According to r2SCAN meta-GGA, a substitutional Ag impurity at the Rh site (next to 8 Pt and 4 Rh) in Rh-Pt-Pd compound Rh3Pt4Pd (C2/m) (site fraction 1/12) has a lattice constant a of 5.492 Å, a lattice constant b of 5.486 Å, a lattice constant c of 8.289 Å, a mean distance from the doped site to its 12 nearest neighbours of 2.770 Å and a change in volume per atom of 0.619 %. According to r2SCAN meta-GGA, a substitutional B impurity at the Si site in ZnMgSiO4 (C2/m) (site fraction 1/4) has a lattice constant a of 10.29 Å, a lattice constant b of 5.908 Å, a lattice constant c of 4.751 Å, a mean distance from the doped site to its 4 nearest neighbours of 1.503 Å and a change in volume per atom of -2.357 %. According to r2SCAN+D3(BJ), Al2NP (R3m) has a lattice constant a of 3.443 Å and a lattice constant c of 17.30 Å. At the r2SCAN meta-GGA level, Ti2N2S (P63/mmc) shows a lattice constant a of 3.393 Å and a lattice constant c of 12.11 Å. According to r2SCAN meta-GGA, a substitutional Pt impurity at the Nb site in rhombohedral NbLiO3 (R3c) (site fraction 1/8) has a lattice constant a of 5.122 Å, a lattice constant c of 13.81 Å, a mean distance from the doped site to its 6 nearest neighbours of 1.989 Å and a change in volume per atom of -0.878 %. At the r2SCAN meta-GGA level, Li substituting for Ag in PdAu4Ag4 (I4/mmm) (1 in 12) shows a lattice constant a of 8.679 Å, a lattice constant c of 4.045 Å, a mean distance from the doped site to its 12 nearest neighbours of 2.864 Å and a change in volume per atom of -0.724 %. At the DFT (PBEsol) level, a substitutional Ru impurity at the Fe site in manganese iron silicide MnFe2Si (Fm-3m) (site fraction 1/16) shows a lattice constant a of 5.543 Å, a mean distance from the doped site to its 8 nearest neighbours of 2.455 Å and a change in volume per atom of 1.289 %. At the r2SCAN meta-GGA level, a substitutional Sc impurity at the Zr site in half-Heusler PdZrGe (site fraction 1/8) shows a lattice constant a of 6.134 Å, a mean distance from the doped site to its 4 nearest neighbours of 2.666 Å and a change in volume per atom of 0.065 %. At the DFT (PBEsol) level, Sr3As2 (P-3m1) shows a lattice constant a of 5.213 Å and a lattice constant c of 6.740 Å. According to r2SCAN meta-GGA, a substitutional In impurity at the Ga site in niobium gallium carbide Nb2GaC (R-3m) (site fraction 1/7) has a lattice constant a of 3.152 Å, a lattice constant c of 20.67 Å, a mean distance from the doped site to its 12 nearest neighbours of 3.054 Å and a change in volume per atom of 1.444 %. According to r2SCAN meta-GGA, a substitutional Zn impurity at the Mg site (site 4 of 5) in ordered Mg3In0.75Ga0.25 (P4/mmm) (site fraction 1/48) has a lattice constant a of 4.392 Å, a lattice constant c of 17.87 Å, a mean distance from the doped site to its 12 nearest neighbours of 3.090 Å and a change in volume per atom of -0.635 %. At the HSE06 hybrid DFT level, a substitutional Se impurity at the C site in 2H β-CuCNS (site fraction 1/8) shows a lattice constant a of 3.902 Å, a lattice constant c of 11.01 Å, a mean distance from the doped site to its nearest neighbour of 1.644 Å and a change in volume per atom of 1.345 %. At the r2SCAN meta-GGA level, a substitutional Pd impurity at the Ge site in half-Heusler PtTiGe (F-43m) (site fraction 1/8) shows a lattice constant a of 5.963 Å, a mean distance from the doped site to its 4 nearest neighbours of 2.677 Å and a change in volume per atom of 0.787 %. At the HSE06 hybrid DFT level, a substitutional Cl impurity at the F site (next to 1 Al) in sodium magnesium aluminum fluoride Na2MgAlF7 (Imma) (site fraction 1/28) shows a lattice constant a of 7.105 Å, a lattice constant b of 10.06 Å, a lattice constant c of 7.481 Å, a mean distance from the doped site to its nearest neighbour of 2.314 Å and a change in volume per atom of 2.736 %. At the r2SCAN meta-GGA level, a substitutional Co impurity at the Pd site in 1T-PdTe2 (site fraction 1/9) shows a lattice constant a of 4.045 Å, a lattice constant c of 5.254 Å, a mean distance from the doped site to its 6 nearest neighbours of 2.569 Å and a change in volume per atom of -0.698 %. At the r2SCAN+D3(BJ) level, ordered Hf0.5Zr0.25Ti0.25S2 (P3m1) shows a lattice constant a of 3.592 Å and a lattice constant c of 23.27 Å. At the r2SCAN meta-GGA level, Mg2CaAsSb (P3m1) shows a lattice constant a of 4.506 Å and a lattice constant c of 7.348 Å. According to DFT (PBEsol), perovskite ScGdO3 has a lattice constant a of 5.716 Å, a lattice constant b of 7.900 Å and a lattice constant c of 5.446 Å. In experiments on it, a = 5.745, b = 7.931, c = 5.481 Å (orthorhombic perovskite, Pnma setting, powder X-ray diffraction, on the paper's own axes). According to r2SCAN meta-GGA, ordered Sn0.375Ge0.625 (P-43m) has a lattice constant a of 6.020 Å. At the r2SCAN+D3(BJ) level, As substituting for S (next to 2 Sc and 1 Ta) in ScTaS4 (P2/m) (1 in 16) shows a lattice constant a of 5.698 Å, a lattice constant b of 3.535 Å, a lattice constant c of 6.229 Å, a mean distance from the doped site to its 3 nearest neighbours of 2.643 Å and a change in volume per atom of -0.735 %. At the r2SCAN meta-GGA level, a substitutional Au impurity at the Ni site in hafnium nickel silicide Hf4NiSi (I422) (site fraction 1/4) shows a lattice constant a of 6.466 Å, a lattice constant c of 5.340 Å, a mean distance from the doped site to its 10 nearest neighbours of 2.827 Å and a change in volume per atom of 1.978 %. According to r2SCAN meta-GGA, Ru substituting for Rh in NbRhNi2 (Pmmn) (1 in 8) has a lattice constant a of 4.239 Å, a lattice constant b of 5.263 Å, a lattice constant c of 4.621 Å, a mean distance from the doped site to its 12 nearest neighbours of 2.628 Å and a change in volume per atom of -0.008 %. At the r2SCAN meta-GGA level, Co substituting for Al in B2 NiAl (Pm-3m) (1 in 16) shows a lattice constant a of 2.860 Å, a mean distance from the doped site to its 8 nearest neighbours of 2.475 Å and a change in volume per atom of -0.365 %. At the r2SCAN meta-GGA level, ordered In0.5Al0.5BN2 (Pmm2) shows a lattice constant a of 2.865 Å, a lattice constant b of 5.787 Å and a lattice constant c of 4.357 Å. At the HSE06 hybrid DFT level, a substitutional Co impurity at the Mg site in wurtzite MgTe (P63mc) (site fraction 1/24) shows a lattice constant a of 4.566 Å, a lattice constant c of 7.432 Å, a mean distance from the doped site to its 4 nearest neighbours of 2.674 Å and a change in volume per atom of -0.669 %. At the DFT (PBEsol) level, a substitutional Na impurity at the Sr site in tetragonal TiSrO3 (I4/mcm) (site fraction 1/8) shows a lattice constant a of 5.494 Å, a lattice constant c of 7.777 Å, a mean distance from the doped site to its 12 nearest neighbours of 2.782 Å and a change in volume per atom of -0.145 %. At the r2SCAN meta-GGA level, a substitutional Mo impurity at the Sn site in Ti-Sn compound Ti3Sn (Pm-3m) (site fraction 1/8) shows a lattice constant a of 4.141 Å, a mean distance from the doped site to its 12 nearest neighbours of 2.848 Å and a change in volume per atom of -0.941 %. According to r2SCAN meta-GGA, Fe substituting for Co (next to 9 Co and 3 Ir) in IrCo5 (P-62m) (1 in 30) has a lattice constant a of 4.401 Å, a lattice constant c of 4.100 Å, a mean distance from the doped site to its 12 nearest neighbours of 2.544 Å and a change in volume per atom of 0.397 %. According to r2SCAN meta-GGA, a substitutional Sb impurity at the Te site in ordered GeSe0.75Te0.25 (Pmn21) (site fraction 1/4) has a lattice constant a of 11.44 Å, a lattice constant b of 5.833 Å, a lattice constant c of 5.910 Å, a mean distance from the doped site to its 6 nearest neighbours of 2.909 Å and a change in volume per atom of -0.653 %. At the HSE06 hybrid DFT level, TiHf2GeO8 (P2) shows a lattice constant a of 5.418 Å, a lattice constant b of 5.438 Å and a lattice constant c of 5.711 Å. At the r2SCAN meta-GGA level, the Sr-Pt-Al compound SrPtAl6 (P4/mmm) shows a lattice constant a of 4.330 Å, a lattice constant c of 8.514 Å, a density of 4.625 g/cm³, a mean distance to the nearest neighbour of 2.669 Å and a mean distance from Pt to its 8 nearest neighbours of 2.571 Å. According to DFT (PBEsol), a substitutional Ge impurity at the Bi site (9-fold site) in calcium bismuth oxide Ca5Bi3O (Fmmm) (site fraction 1/12) has a lattice constant a of 11.41 Å, a lattice constant b of 11.84 Å, a lattice constant c of 14.54 Å, a mean distance from the doped site to its 9 nearest neighbours of 3.173 Å and a change in volume per atom of -1.400 %.